DFT results

- Ga$_{2}$SeS, sheet: GGA-PBE nearest-neighbor distance averaged over all atoms 2.415 Å, thickness d from the bottommost to the topmost atom 4.957 Å, unit-cell edge length a 3.734 Å, length of lattice vector b 19.38 Å, average nearest-neighbor distance at the 4-coordinate Ga site 2.447 Å
- cubic Co (space group No. 225): r2SCAN meta-GGA θ$_{D}$ from the mean sound velocity 516.2 K [measured: Debye temperature = 410 K (cubic)]
- trigonal WMoN$_{2}$ (space group No. 164), uniaxially strained by +1% along [0001]: GGA-PBEsol unit-cell edge length a 2.822 Å, length of lattice vector c 5.758 Å, volumetric mass density 12.87 g cm⁻³, nearest-neighbor distance averaged over all atoms 2.172 Å, shortest W–neighbor distance in the first coordination shell 2.170 Å, maximum first-shell W–neighbour separation r$_{max}$ 2.170 Å
- tetragonal CuSe (space group No. 129), +1.6% axial strain along [110] at fixed cross-section: PBE+D3(BJ) lowest Γ-point phonon frequency excluding acoustic modes (imaginary reported as negative) 104.6 cm-1
- cubic double perovskite Ba₂FeMoO₆: PBE+U largest atomic spin magnetic moment 4.160 Bohr magnetons [measured: ordered moment = 4.1 μB (for Fe, give or take 0.1, at 10 K, by neutron diffraction, on a powder)]
- rhombohedral PbZnSeTe (space group No. 160): HSE06@PBE calculated E$_{g}$^dir 1.276 eV
- orthorhombic Ba$_{3}$Ti$_{2}$SnO$_{9}$ (space group No. 25): MACE-MPA-0 (machine-learned potential) (remark: without LO-TO splitting) highest phonon wavenumber at q = 0 (without LO–TO splitting) 673 cm-1
- orthorhombic Mo$_{3}$WS$_{8}$ (space group No. 44): PET-OMAD-S+D3(BJ) (machine-learned potential) lowest Γ-point phonon frequency excluding acoustic modes (imaginary reported as negative) 38.35 cm-1
- orthorhombic VW$_{3}$Ge$_{4}$Si$_{4}$ (space group No. 44): GGA-PBEsol E$_{form}$ -0.25 eV atom⁻¹
- rhombohedral Sc$_{2}$InAlO$_{6}$ (space group No. 146), at 4 gigapascals: GGA-PBEsol volume per atom 10.8 Å³/atom
- tetragonal Sb$_{2}$IrCoO$_{6}$ (space group No. 99): r²SCAN+rVV10 calculated band-gap energy 0.00 eV
- GeSi11 (space group Cm): GFN1-xTB (tight binding) hole eff. mass (directional harmonic avg.) 0.287 m_0, Hill-averaged shear modulus G$_{H}$ 45.51 GPa, Young's modulus (Voigt–Reuss–Hill average) 115.5 GPa, Poisson's ratio (Voigt–Reuss–Hill average) 0.269, empirically predicted hardness H$_{V}$ 6.872 GPa
- monoclinic YIn$_{3}$Al$_{2}$N$_{6}$ (space group No. 8): PET-OMAD-S (machine-learned potential) E$_{form}$ -0.71 eV atom⁻¹
- trigonal ZrSnSe$_{3}$Te (space group No. 156): PBE+D3(BJ) volume per atom 26.1 Å³/atom
- NbAs2O6 (space group Pbca): GGA-PBEsol mean density of states in a window of roughly ±0.4 eV centred on E$_{F}$ 0.397 states/eV per atom
- Ca6As2Cl3Br3 (space group Pmmm), -4.5% biaxial strain in the (001) plane: GGA-PBEsol electron effective mass m* 0.33 m_0